formula	symmetry	system	functional	remark	result	expt.
Al3VO6	R3, rhombohedral	under biaxial strain of -3% in the (0001) plane	PBE	-	largest local magnetic moment (spin contribution) 1.462 Bohr magnetons; average in-plane normal stress (+ tensile, − compressive) -15.70 GPa	-
westerveldite (iron arsenide)	-	-	r²SCAN	-	largest local magnetic moment (spin contribution) 1.643 Bohr magnetons	ordered moment 0.51 μB (MnP type, for Fe, double-helix order)
SnNi4V4Si3	P-43m, cubic	-2.4% uniaxial deformation along [111]	PBE	-	largest local magnetic moment (spin contribution) 1.187 Bohr magnetons; E_strained − E_unstrained 5.327 meV per atom; σ (uniaxial, tension positive) -4.852 GPa	-
cubic perovskite lanthanum cobaltite	-	at 5 gigapascals	PBEsol	doubtful	largest local magnetic moment (spin contribution) 1.346 Bohr magnetons	-
CoTeVO6	P42nm, tetragonal	-	PBE+U	-	largest local magnetic moment (spin contribution) 2.710 Bohr magnetons	-
Si2CrMo2N5	R3m, rhombohedral	-	HSE06	not the ground state	largest local magnetic moment (spin contribution) 2.128 Bohr magnetons	-
Ni3ZnO4	R-3m, rhombohedral	under biaxial strain of +2% in the (0001) plane	vdW-DF	-	largest local magnetic moment (spin contribution) 1.343 Bohr magnetons	-
cobalt chromite (CoCr2O4)	F-43m, cubic	under biaxial strain of -1.5% in the (111) plane	PBE	-	largest local magnetic moment (spin contribution) 2.820 Bohr magnetons; E_strained − E_unstrained 5.027 meV per atom; average in-plane normal stress (+ tensile, − compressive) -4.885 GPa	-
EuCu4Ga2	I4/mcm	-	PBE+U	-	largest local magnetic moment (spin contribution) 6.740 Bohr magnetons	-
MnCdCsF6	Imma, orthorhombic	-	r²SCAN	-	largest local magnetic moment (spin contribution) 3.720 Bohr magnetons	-
Mn2HfSr3O9	P4mm, tetragonal	under biaxial strain of -1.5% in the (001) plane	HSE06	-	largest local magnetic moment (spin contribution) 2.849 Bohr magnetons	-
MgNiO2	R-3m	-	HSE06	-	largest local magnetic moment (spin contribution) 1.693 Bohr magnetons	-
V2CrNa2O8	Pba2, orthorhombic	-	PBE+U	-	largest local magnetic moment (spin contribution) 2.040 Bohr magnetons	-
rhodochrosite (MnCO3)	R-3c	-	LAK	-	largest local magnetic moment (spin contribution) 4.559 Bohr magnetons	ordered moment 5 μB (calcite, for Mn)
CrFeO3	R3c	+2% biaxial strain in the (0001) plane	LDA+U	-	largest local magnetic moment (spin contribution) 4.118 Bohr magnetons	-
Fe2ScBaO5	P4/nmm, tetragonal	-	PBE+U	-	largest local magnetic moment (spin contribution) 4.140 Bohr magnetons	-
barium manganite (BaMnO3)	R3m, rhombohedral	-	mBJ	-	largest local magnetic moment (spin contribution) 2.536 Bohr magnetons	BaMnO3 (hexagonal, P63/mmc): ordered moment 3 μB (for Mn, 1.8 K)
Sr2GdIrO6	R-3	-	PBE+U	-	largest local magnetic moment (spin contribution) 6.830 Bohr magnetons	-
Co2MgO3	P3m1, trigonal	-	RPBE	not the ground state	largest local magnetic moment (spin contribution) 2.460 Bohr magnetons	-
perovskite thallium manganese fluoride	-	-	TPSS	-	largest local magnetic moment (spin contribution) 4.486 Bohr magnetons	ordered moment 4.9 μB (for Mn, neutron powder diffraction)
Sr2Mn2O5	Pbam	-	SCAN	not the ground state	largest local magnetic moment (spin contribution) 3.606 Bohr magnetons	ordered moment 3.44 μB (for Mn, 20 K, neutron powder diffraction)
Ir12EuB6	R-3m, rhombohedral	-	PBE+U	-	largest local magnetic moment (spin contribution) 6.690 Bohr magnetons	-
Au3RuEu10	P63/mmc, hexagonal	-	PBE+U	-	largest local magnetic moment (spin contribution) 6.850 Bohr magnetons	-
TlCdFeF6	P-31c	-	r²SCAN	-	largest local magnetic moment (spin contribution) 4.260 Bohr magnetons	-